Computed values

Calculations on AlSe3Si (P-31m) with r2SCAN+D4 yield a calculated band gap of 2.18 eV.
Calculations on CsGaS2-mC16 (C2/c) with strained cells' levels (r2SCAN, without spin-orbit coupling) yield an electron DP constant of 0.7 eV.
As measured, As2Si (Pbam) has a formation enthalpy of -11.1 kJ/mol (298 K, direct synthesis drop calorimetry). With r2SCAN+rVV10, we obtain for orthorhombic As2Si a ΔEf of -0.10 eV/atom.
With Boltzmann equation in r2SCAN+U, we obtain for LuTiO3 (Pnma) (remark: without scattering by spins) a lattice thermal conductivity anisotropy κ_max/κ_min at 300 K (r2SCAN+U, BTE) of 1.23, a lowest directional κL at 300 K (r2SCAN+U, phonon BTE) of 4.06 W/m-K, a r2SCAN+U BTE lattice thermal conductivity κ_lat at 300 K, averaged over x, y and z of 4.48 W/m-K and a mean phonon thermal conductivity κph at 300 K and 50 nm grain size calculated using r2SCAN with a Hubbard U correction of 2.8 W/m-K.
With Boltzmann equation in PET-MAD, on a structure that the potential relaxed and DFT didn't, we obtain for Ag2O3 (Fdd2) (temperature: 300) a relative coherence contribution to the lattice thermal conductivity at 300 K (BTE, machine-learned potential) of 2.43 %, a fraction of the scattering of heat-carrying phonons arising from four-phonon (4ph) processes at 300 K in a Boltzmann transport calculation with a machine learning interatomic potential (MLIP) of 7.3 %, a Λ at κ_cum/κL = 0.5 (MLP-based phonon BTE, 300 K) of 63.7 nm, a κ_lat (a axis, 300 K, MLIP-BTE) of 23.28 W/m-K, a lattice thermal conductivity along the b axis at 300 K from the Boltzmann transport equation with a machine-learning potential of 19.64 W/m-K and a MLIP-based BTE lattice thermal conductivity along c at 300 K of 12.71 W/m-K.
Calculations on Cl6MnRb2 (Fm-3m) with Boltzmann equation in r2SCAN yield a ratio of coherence conductivity κc to total lattice thermal conductivity κL at 300 K (BTE with the r2SCAN functional) of 14.33 % and a mean relative phonon linewidth at 300 K (BTE, r2SCAN) of 6.11 %.
Calculations on Ti3Tl (I4/mmm) with G₀W₀@r2SCAN yield an inelastic lifetime τ of 2 eV electrons in the G0W0 approximation of 3.8 fs, a single-shot GW inelastic MFP of excited electrons at 2 eV of 0.6 nm, a single-shot GW inelastic MFP of excited electrons at 5 eV of 0.4 nm, a hot-hole lifetime at 2 eV (G0W0) of 3.0 fs and a hole λ_inel (2 eV, G₀W₀) of 0.99 nm.
With r2SCAN meta-GGA, we obtain for a Ge2Te3(001) slab (C2/c) an ionisation energy of 5.32 eV.
When GeMg2O4 (Fd-3m) is measured, the longitudinal speed of sound is 8.54 km/s (spinel, polycrystal) and the transverse speed of sound is 4.9 km/s (spinel, polycrystal). With r2SCAN, from the elastic constants, we obtain for spinel GeMg2O4 a vL (polycrystal) of 8.58 km s⁻¹, a polycrystalline transverse sound velocity of 4.99 km s⁻¹ and a ΘD (elastic) of 762 K.
Calculations on Y5TeS5 (C2/m) with derived from the Boltzmann equation for a metal (on r2SCAN's electron-phonon coupling, with PBEsol's spin-orbit correction) yield a phonon-limited resistivity–density product at 300 K of 173.8 μΩ cm g/cm³.
With HSE06 hybrid DFT, we obtain for BiLi3S3 (R-3) a calculated band gap of 3.17 eV.
With r2SCAN meta-GGA, we obtain for B2 ZnZr a bulk modulus K of 115 GPa.
Calculations on NaTe2IO8 (C2/c) (temperature: 300) with Boltzmann equation in PET-MAD, on a structure that the potential relaxed and DFT didn't yield a relative coherence contribution to the lattice thermal conductivity at 300 K (BTE, machine-learned potential) of 13.86 %, a fraction of the scattering of heat-carrying phonons arising from four-phonon (4ph) processes at 300 K in a Boltzmann transport calculation with a machine learning interatomic potential (MLIP) of 7.8 %, a Λ at κ_cum/κL = 0.5 (MLP-based phonon BTE, 300 K) of 17.9 nm, a κ_lat (a axis, 300 K, MLIP-BTE) of 3.06 W/m-K, a lattice thermal conductivity along the b axis at 300 K from the Boltzmann transport equation with a machine-learning potential of 1.48 W/m-K and a MLIP-based BTE lattice thermal conductivity along c at 300 K of 3.08 W/m-K.
With DFT (PBEsol), we obtain for pyrochlore Hf2La2O7 a ΔEf of -3.60 eV/atom.
With r2SCAN meta-GGA, we obtain for Cl3GeIn (R3c) a D_calc of 3.14 g/cm^3, an energy relative to the most stable decomposition products of 189 meV per atom and an atomization energy per atom of 2.97 eV/atom.
Calculations on AlHf3 (P63/mmc) with r2SCAN meta-GGA yield a net magnetization of 0.00 μB/atom.
With r2SCAN meta-GGA, we obtain for AlCsO2 (Fd-3m) a D_calc of 4.74 g/cm^3.
With DFT (PBEsol), we obtain for N8Sc3Ti5 (R-3m) a D_calc of 5.11 g/cm^3, an energy relative to the most stable decomposition products of 8 meV per atom and a Fermi-level density of states of 0.35 per eV per atom.
With r2SCAN meta-GGA, we obtain for Ag3Al (P63/mmc) a cell volume per atom of 16.6 Å³/atom.
Calculations on CsYO2 (P63/mmc) with r2SCANh yield a cell volume per atom of 18.4 Å³/atom.
Calculations on Co2Fe13 (C2/m) with Meep, on r2SCAN yield a wire-grid polarizer extinction ratio at 365 nm of 36.1 dB and a TM transmittance of the wire-grid polarizer at 365 nm of 65 %.
Calculations on Ti4NbGe3 (P-31m) (spin-orbit: if heavy) with anisotropic Eliashberg theory in r2SCAN yield a Tc (anisotropic Eliashberg, r2SCAN, any SOC correction included) of 0.4 K.
With r2SCAN+rVV10, we obtain for Al2GeTe (I-42d) (remark: without LO-TO splitting) a maximum zone-center phonon frequency (no LO-TO splitting) of 390 cm⁻¹.
Calculations on InS (P63/mmc) (carriers: holes) with a model fitted to full electron-phonon transport (PBEsol, on bands fitted to HSE06's) yield a maximum p-type power factor (direction-averaged, from a model fitted to full matrix elements) of 5.1 μW/(cm K²).